Calculated properties

The (110) surface of chalcopyrite CuInS2 (space group I-42d) (3.9 Å film) was studied in GGA-PBE, where its electron affinity equals 4.1 eV. When CuInS2 (chalcopyrite, I-42d) is measured, the electron affinity is 4.04 eV.

The (11-20) surface plane of MoTiC2 (space group P-6m2) (5.4-Å-thick slab) was studied in GGA-PBEsol (remark: doubtful: the cells may differ in a second way, such as a distortion that only some of them made, so their differences needn't come from the stated change), where its electronic DOS in a window of about ±0.2 eV centered on the Fermi energy equals 0.506 states/eV per atom.

Co (space group Fm-3m) was studied in GGA-PBE, where its electronic DOS in a window of about ±0.4 eV centered on the Fermi energy equals 1.115 states/eV per atom, its spin polarization ratio near the Fermi energy equals -64.16 % and its highest spin moment of any atom equals 1.701 Bohr magnetons. In the lab, Co (cubic close-packed (fcc), nanocrystalline, Fm-3m) shows an ordered moment of 1.8 μB (film, 21.6 nm, for Co, 300 K, SQUID magnetometry).

The (110) surface plane of Sc3InAlN5 (space group I4mm) (6.7-Å-thick slab) was studied in PET-MAD-S 1.6 (machine-learned potential), where its surface energy γ equals 1.2 J/m2.

Within r2SCAN meta-GGA, the (100) surface plane of RuIrO4 (space group P-421m) (8.9-Å-thick slab) is found to have a mean nearest-neighbour (NN) spacing of 1.929 angstrom, a slab thickness between the outermost nuclei of 8.628 angstrom and a closest atom–atom distance of 1.890 angstrom.

Within GGA-PBEsol, Ga substituting for Si (next to 3 C and 1 Ge) in Si3CGe2 (space group P3m1) (under +2.25% of biaxial strain in the (0001) plane (on the ordered crystal's own axes), 16.7% Ga) is found to have an electronic DOS in a window of about ±0.4 eV centered on the Fermi energy of 0.203 states/eV per atom.

The (110) surface plane of ordered GaSe0.5S0.5 (space group Pmn21) (10.4-Å-thick slab) was studied in GGA-PBEsol, where its surface energy γ equals 0.5 J/m2.

The (110) surface plane of Heusler MnNi2Sb (4.2-Å-thick slab) was studied in r2SCAN meta-GGA (remark: doubtful: it includes the strain energy of another functional's geometry), where its surface energy γ equals 1.0 J/m2.